DFT results

[PBEsol] hexagonal VReS₂Te₂ in No. 187 (remark: doubtful: it includes the strain energy of another functional's geometry): formation enthalpy = -0.26 eV atom⁻¹
[LDA] tetragonal CaSnO₃ (calcium metastannate) in No. 99: V/N = 12.9 Å³ per atom [observed: CaSnO3 (Pm-3m): volume 10.97 Å³/atom (diffraction)]
[PET-MAD-S 1.6 (machine-learned potential)] PtNi3GeSi3 in Pm, +3% biaxial strain in the (010) plane: E_strained − E_unstrained = 11.98 meV atom⁻¹, half-trace of the in-plane stress tensor (compression negative) = 4.839 GPa
[SCAN] tetragonal Cu₂Co₃Ni₃ in No. 99 (remark: doubtful: it includes the strain energy of another functional's geometry): formation enthalpy = 0.05 eV atom⁻¹
[PBEsol] rhombohedral CeB₃C₃ in No. 160: maximum local spin moment = 0.105 μB
[LDA] hexagonal zinc monoselenide, +1.6% [0001] uniaxial strain: E_strained − E_unstrained = 1.765 meV atom⁻¹, uniaxial stress (tension positive) = 1.584 GPa
[PBEsol+D3(BJ)] monoclinic ordered Sn₀.₅Si₀.₅O₂ in No. 4 (remark: doubtful: it includes the strain energy of another functional's geometry): formation enthalpy = -2.09 eV atom⁻¹
[rev-vdW-DF2] rhombohedral GeGa₂Te₄ in No. 160: density = 6.324 g/cm^3, ⟨dNN⟩ = 2.801 Å, cell parameter a = 4.074 Å, lattice parameter c = 39.59 Å, mean Ga-site bond distance (CN = 6) = 2.878 Å
[PBEsol] orthorhombic Na₃ScAs₂ in No. 65, under 8 GPa: cell parameter a = 8.035 Å, length of lattice vector b = 10.47 Å, lattice parameter c = 3.408 Å, density = 3.054 g/cm^3, ⟨dNN⟩ = 2.604 Å, minimum first-shell coordination distance d_min of Na = 2.621 Å
[LDA] B2 ScRu in Pm-3m, +2% biaxial strain in the (111) plane: computed band-gap energy = 0.00 eV
[r2SCAN] CsCl-type MgPd in No. 221, +3% strain along [001], no Poisson relaxation: wavenumber of the lowest-lying optical phonon at the Brillouin zone centre (negative if imaginary) = 228.7 1/cm
[r2SCAN] orthorhombic ordered HfSn₀.₅Si₀.₅O₄ in No. 47: formation enthalpy = -2.97 eV atom⁻¹
[PBE] hcp Cd in P63/mmc, +2% biaxial strain in the (0001) plane, other dimensions held: ⟨dNN⟩ = 3.096 Å, minimum first-shell coordination distance d_min of Cd = 3.096 Å, longest Cd bond length in the first coordination shell = 3.361 Å
[PET-OMAD-S+D3(BJ) (machine-learned potential)] trigonal Cd₂ZnCl₆ in No. 164: formation enthalpy = -1.16 eV atom⁻¹
[PET-OMAD-S (machine-learned potential)] monoclinic ordered Zn₀.₇₅Cd₀.₂₅S₀.₅Se₀.₂₅Te₀.₂₅ in No. 8, +0.5% (001) biaxial strain: V/N = 23.5 Å³ per atom
[revTPSS] B2 TiRh in No. 221: density of states within about 0.2 eV of the Fermi energy = 1.382 states/eV per atom, avg. Fermi velocity vF = 3.494 10⁵ m/s
[PBEsol] monoclinic MnSnTa₂O₈ in No. 12, +2.4% biaxial strain parallel to (100), zero out-of-plane strain: maximum local spin moment = 4.339 μB, E_strained − E_unstrained = 7.335 meV atom⁻¹, half-trace of the in-plane stress tensor (compression negative) = 3.483 GPa
[rev-vdW-DF2] rhombohedral In₂S₃ (diindium trisulfide) in No. 167, +2% (10-10) biaxial strain: E_strained − E_unstrained = 5.619 meV atom⁻¹, half-trace of the in-plane stress tensor (compression negative) = 1.929 GPa
[PBE+D3(BJ)] monoclinic CuInCl₄ in No. 12: density = 3.852 g/cm^3, ⟨dNN⟩ = 2.527 Å, cell parameter a = 11.80 Å, length of lattice vector b = 3.719 Å, lattice parameter c = 6.387 Å, conventional unit cell angle β = 99.94 °
[PBEsol] orthorhombic ordered Ga₀.₈₇₅Al₀.₁₂₅Sb in No. 25, -2.4% (001) biaxial strain: E_strained − E_unstrained = 9.419 meV atom⁻¹, half-trace of the in-plane stress tensor (compression negative) = -2.211 GPa
[r2SCAN] D019 Ti₃Ga in No. 194, +1.5% [11-20] uniaxial strain: cell parameter a = 5.675 Å, lattice parameter c = 4.607 Å, density = 5.454 g/cm^3, ⟨dNN⟩ = 2.784 Å, minimum first-shell coordination distance d_min of Ti = 2.778 Å, longest Ti bond length in the first coordination shell = 2.987 Å [observed: unstrained Ti3Ga (α2, D0_19, P63/mmc): a = 5.75, c = 4.636 Å]
[PET-OMat-S (machine-learned potential)] trigonal HfNbTiN₃ in No. 156 (remark: without LO-TO splitting): highest optical phonon frequency at Γ = 538 1/cm
[PET-MAD-S 1.6 (machine-learned potential)] orthorhombic HfTiN in No. 65, -3% biaxial strain parallel to (100), zero out-of-plane strain: E_strained − E_unstrained = 41.67 meV atom⁻¹, half-trace of the in-plane stress tensor (compression negative) = -17.32 GPa
[LDA] monoclinic ordered GeS₀.₅Se₀.₂₅Te₀.₂₅ in No. 6 (remark: doubtful): electron effective mass m* = 0.86 m_e